Simulation summary

cinnabar (HgS) (space group P3221) by r2SCAN+D3(BJ) (remark: without LO-TO splitting) => top optical phonon 341 cm-1; vs measured: highest zone-centre phonon = 347.6 cm⁻¹ (cinnabar, powder, Raman spectroscopy)